formula & symmetry & case & experiment & functional & remark & result \\
\hline
hexagonal SnC (tin carbide) & P6$_{3}$mc & - & - & MACE-MPA-0 (machine-learned potential) & - & volume 16 Å³/atom \\
SnGe4C & P21 & - & - & MACE-MPA-0 (machine-learned potential) & - & bulk modulus 69 GPa \\
MoS$_{4}$W & - & two-dimensional (2D) nanosheet, biaxial strain ε$_{∥}$ = +2.25% & - & DFT-HSE06 & - & ionization energy 6.3 eV \\
rhombohedral N$_{2}$PbTi & R$\bar{3}$m & - & - & DFT-PBEsol & - & calculated band gap 0.0 eV \\
cubic K$_{2}$O$_{6}$SbTa & Fm$\bar{3}$m & - & - & DFT-PBE & - & shear modulus (Hill average) 117.8 GPa; Young's modulus (Hill average) 286.7 GPa; Poisson's ratio (Hill average) 0.217; longitudinal speed of sound in a polycrystal 7.313 km/s; transverse speed of sound in a polycrystal 4.396 km/s \\
trigonal AlInPSb & P3m1 & -3% equibiaxial strain in (11$\bar{2}$0), other strain components zero & - & DFT-PBE & - & density of states within about 0.2 eV of the Fermi level 0.093 states/eV per atom; energy relative to the unstrained cell 20.34 meV/atom; mean in-plane stress, positive in tension -4.056 GPa \\
spinel O$_{4}$V$_{3}$ & - & - & - & MS2 & - & net magnetic moment 1.0 μB/atom \\
trigonal HfN$_{3}$TaTi & P3m1 & - & - & DFT-r2SCAN & - & density of states within about 0.2 eV of the Fermi level 0.359 states/eV per atom \\
orthorhombic Cd$_{2}$HgSeTe$_{2}$ & Imm2 & cell parameters taken from HgZn$_{2}$SeTe$_{2}$ & - & DFT-PBEsol & - & mean distance to the nearest neighbour 2.611 Å; mean distance from the Cd site to its 4 nearest neighbours 2.640 Å \\
PbSnTe2 & P4/mmm & -0.75% uniaxial strain along [100] & - & revPBE & - & calculated band gap 0.0 eV \\
orthorhombic Ge$_{2}$HfSi$_{2}$V$_{2}$Zr & Pmm2 & [001] axis strained uniaxially by -0.75% & - & DFT-PBEsol & - & longest distance from Zr to its first shell of neighbours 2.939 Å; mean transverse strain 0.269 % \\
β-silicon carbide & - & ε$_{biax}$ = +1.5% in the (001) plane & unstrained SiC (3C, F-43m): static permittivity 10 & DFT-PBEsol & - & static dielectric constant 11 \\
titanium dioxide-II & - & ε$_{biax}$ = +0.75% in the (100) plane & unstrained TiO2 (anatase, I41/amd): electron mass 1 m_e (approximate) & DFT-PBE & doubtful & mean electron effective mass 2.00 m_e \\
Sb2RuCoO6 & P4mm & at 2 GPa & - & DFT-r2SCAN & - & density of states within about 0.2 eV of the Fermi level 0.496 states/eV per atom; spin polarisation near the Fermi level -54.54 %; largest spin moment on one atom 2.775 μB \\
orthorhombic C$_{4}$Mg$_{3}$Ni & Immm & - & - & DFT-PBE & - & density of states within about 0.2 eV of the Fermi level 0.347 states/eV per atom \\
tetragonal Ba$_{2}$N$_{2}$Zn & I4/mmm & - & - & DFT-PBEsol & - & lowest optical phonon at the zone centre (negative if imaginary) 76.41 cm⁻¹ \\
hexagonal Ba$_{3}$O$_{9}$Ru$_{2}$Zr & P6$_{3}$/mmc & ε$_{biax}$ = -2.4% in the (0001) plane & - & DFT-PBEsol & - & density of states within about 0.4 eV of the Fermi level 0.429 states/eV per atom; mean in-plane stress, positive in tension -6.877 GPa \\
trigonal S$_{5}$Se$_{3}$Sn$_{4}$ & P3m1 & ε$_{biax}$ = +1% in the (0001) plane & unstrained SnS1.25Se0.75 (alloy, P-3m1): optical gap 1.71 eV (300 K, piezoreflectance) & HSE03 & - & calculated smallest direct gap 1.239 eV \\
hexagonal NbS$_{4}$Se$_{4}$TaW$_{2}$ & P$\bar{6}$m2 & ε$_{biax}$ = -1.6% in the (0001) plane & - & WC & doubtful: it includes the strain energy of another functional's geometry & energy relative to the unstrained cell 10.26 meV/atom \\
WNbS4 & P-6m2 & - & - & DFT-PBEsol & doubtful: it includes the strain energy of another functional's geometry & formation energy -1.0 eV/atom \\
monoclinic Fe$_{5}$Ni$_{2}$Pt & Pm & at a pressure of 6 GPa & - & rVV10 & - & density of states within about 0.2 eV of the Fermi level 1.257 states/eV per atom; spin polarisation near the Fermi level -14.09 %; largest spin moment on one atom 2.450 μB \\
orthorhombic In$_2$GaAlSb$_4$ & #25 & - & - & PET-OMat-S (machine-learned potential) & - & energy relative to the Pm order 3.775 meV/atom \\
tetragonal AgSn & P4/mmm & - & - & DFT-PBEsol & - & density 9.031 g/cm³; mean distance to the nearest neighbour 3.060 Å; lattice constant a 3.151 Å; lattice constant c 4.195 Å; mean distance from the Sn site to its 12 nearest neighbours 3.091 Å \\
trigonal S$_{6}$W$_{2}$Zr & P3m1 & - & - & PBE+D3(BJ) & - & formation energy -1.0 eV/atom \\